At the r²SCAN level, D022 VAl$_3$ in I4/mmm (-2.4% uniaxial strain along [110]) (remark: without LO-TO splitting) shows a top zone-centre optical mode of 444 cm⁻¹.
According to PET-OMAD-S (machine-learned potential), tetragonal Zr$_2$TaC$_3$ in I4/mmm (remark: without LO-TO splitting) has a top zone-centre optical mode of 659 cm⁻¹.
According to PBEsol, tetragonal CaPd$_2$Si$_2$ in I4/mmm (remark: without LO-TO splitting) has a top zone-centre optical mode of 399 cm⁻¹.
At the PBEsol level, trigonal B$_2$NP in P3m1 (remark: without LO-TO splitting) shows a top zone-centre optical mode of 960 cm⁻¹.
In experiments on Si (4-layer polytype, P63/mmc) at ambient pressure, the highest zone-centre phonon is 516 cm⁻¹ (powder, Raman at room temperature). According to PBEsol, hexagonal diamond Si (at 8 GPa) (remark: without LO-TO splitting) has a top zone-centre optical mode of 542 cm⁻¹.
According to PET-OMAD-S (machine-learned potential), trigonal Cd$_2$SSe in P3m1 (remark: without LO-TO splitting) has a top zone-centre optical mode of 260 cm⁻¹.
At the PET-OMAD-S (machine-learned potential) level, tetragonal TaW$_2$ in I4/mmm (on the lattice of TaNi2) (remark: without LO-TO splitting) shows a top zone-centre optical mode of 301 cm⁻¹.
At the MACE-MPA-0 (machine-learned potential) level, tetragonal NiAgCu$_2$ in I4/mmm (remark: without LO-TO splitting) shows a top zone-centre optical mode of 219 cm⁻¹.
At the PBEsol level, HgF2 in Fm-3m (remark: without LO-TO splitting) shows a top zone-centre optical mode of 239 cm⁻¹.
At the PET-OMAD-S (machine-learned potential) level, MgGeS3 in R-3 (remark: without LO-TO splitting) shows a top zone-centre optical mode of 367 cm⁻¹.
At the PET-OMAD-S (machine-learned potential) level, PbFCl-type SrFCl (remark: without LO-TO splitting) shows a top zone-centre optical mode of 305 cm⁻¹.
According to PBEsol, AuIn2 in Fm-3m (at 2 GPa) (remark: without LO-TO splitting) has a top zone-centre optical mode of 129 cm⁻¹.
At the r²SCAN level, HfTiGe2 in P4/mmm (remark: without LO-TO splitting) shows a top zone-centre optical mode of 255 cm⁻¹.
Experimentally, CaS (Fm-3m) has a highest zone-centre phonon of 229 cm⁻¹ (single crystal, infrared reflection). According to PBEsol, B1 CaS (remark: without LO-TO splitting) has a top zone-centre optical mode of 231 cm⁻¹.
At the r²SCAN level, AuAg2Sn in P-6m2 (remark: without LO-TO splitting) shows a top zone-centre optical mode of 150 cm⁻¹.
In experiments on unstrained GaAs (F-43m), the highest zone-centre phonon is 269 cm⁻¹ (far-infrared ellipsometry). According to PBEsol, GaAs (+0.75% shear strain between [110] and [001]) (remark: without LO-TO splitting) has a top zone-centre optical mode of 269 cm⁻¹.
At the PET-OMat-S (machine-learned potential) level, AlB2-type MgB$_2$ (at 5 GPa) (remark: without LO-TO splitting) shows a top zone-centre optical mode of 700 cm⁻¹.
According to EAM (force field), cubic CuWMoAl in F$\bar{4}$3m (remark: without LO-TO splitting) has a top zone-centre optical mode of 273 cm⁻¹.
According to PBEsol, hcp Hf (+6.75% shear strain between [1-100] and [11-20]) (remark: without LO-TO splitting) has a top zone-centre optical mode of 101 cm⁻¹.
According to r²SCAN, B2 RuGa (remark: without LO-TO splitting) has a top zone-centre optical mode of 221 cm⁻¹.
According to r²SCAN, tetragonal HfRuNiSi$_2$ in I$\bar{4}$m2 (remark: without LO-TO splitting) has a top zone-centre optical mode of 543 cm⁻¹.
Experimentally, SrO (Fm-3m) has a highest zone-centre phonon of 224.2 cm⁻¹ (TO mode). According to LDA, rock-salt SrO in Fm$\bar{3}$m (remark: without LO-TO splitting) has a top zone-centre optical mode of 218 cm⁻¹.
According to PET-MAD-S 1.6 (machine-learned potential), B1 HfC (at 16 GPa) (remark: without LO-TO splitting) has a top zone-centre optical mode of 472 cm⁻¹.
As measured, SiO2 (P3221) has a highest zone-centre phonon of 1157 cm⁻¹ (1.5 K, infrared reflectivity fit). At the PET-OMat-S (machine-learned potential) level, alpha-quartz SiO$_2$ in P3$_2$21 (remark: without LO-TO splitting) shows a top zone-centre optical mode of 1134 cm⁻¹.
Experiment gives GaCuS2 (chalcopyrite, I-42d) a highest zone-centre phonon of 372 cm⁻¹ (Raman spectroscopy). At the BLYP level, GaCuS2 in P3m1 (remark: without LO-TO splitting) shows a top zone-centre optical mode of 338 cm⁻¹.
At the PBEsol level, orthorhombic MoB (remark: without LO-TO splitting) shows a top zone-centre optical mode of 702 cm⁻¹.
Experimentally, CuI (F-43m) has a highest zone-centre phonon of 133 cm⁻¹ (single crystal, 80 K, Raman). At the PET-OMAD-S (machine-learned potential) level, wurtzite CuI in P63mc (remark: without LO-TO splitting) shows a top zone-centre optical mode of 156 cm⁻¹.
In experiments on unstrained SnO2 (rutile, P42/mnm), the highest zone-centre phonon is 782 cm⁻¹ (single crystal, B2g). According to PBEsol, rutile SnO$_2$ in P4$_2$/mnm (+0.5% uniaxial strain along [001]) (remark: without LO-TO splitting) has a top zone-centre optical mode of 732 cm⁻¹.
When unstrained LuH2 (Fm-3m) is measured, the highest zone-centre phonon is 1200 cm⁻¹ (powder, Raman spectroscopy). According to LDA, cubic LuH$_2$ (+2.25% biaxial strain in the (001) plane) (remark: without LO-TO splitting) has a top zone-centre optical mode of 1203 cm⁻¹.
Measurements on CaCuO2 (infinite-layer, P4/mmm) find a highest zone-centre phonon of 573 cm⁻¹ (film, 300 K, infrared reflectivity). According to r²SCAN, tetragonal CaCuO$_2$ in P4/mmm (at 20 GPa) (remark: without LO-TO splitting) has a top zone-centre optical mode of 704 cm⁻¹.
At the PBEsol level, trigonal CaBe$_2$P$_2$ in P$\bar{3}$m1 (remark: without LO-TO splitting) shows a top zone-centre optical mode of 522 cm⁻¹.
At the PET-OMAD-S (machine-learned potential) level, Ca2Pd2Cd in Immm (remark: without LO-TO splitting) shows a top zone-centre optical mode of 207 cm⁻¹.